orthorhombic Hf3 O8 Sn1 (Pmmm); PET-OMAD-S (machine-learned potential); volume 10.7 Å³ per atom
Ag9In2Sn (P-3m1); r2SCAN; volume 18.5 Å³ per atom
orthorhombic Ba3 Bi2 Sr1 (Immm), (010)-plane biaxial strain: -0.75%; PET-OMat-S (machine-learned potential); volume 44.9 Å³ per atom
trigonal ZrS₂ (zirconium disulfide) (P-3m1); PBE+D3(BJ); volume 21.8 Å³ per atom
tetragonal Cu3 Ir3 W2 (P-4m2), under 15 GPa; PET-OMat-S (machine-learned potential); volume 13.3 Å³ per atom
monoclinic Bi1 Sb1 Te3 (Cm); PBE+D3(BJ); volume 31.8 Å³ per atom
rhombohedral Bi1 Li2 Nb1 O6 (R3), R3 configuration, 60% heteroatomic pairs; PBEsol; volume 12.2 Å³ per atom
rock salt hafnium nitride; PBEsol; volume 11.4 Å³ per atom; vs measured: volume = 11.53 Å³/atom (diffraction)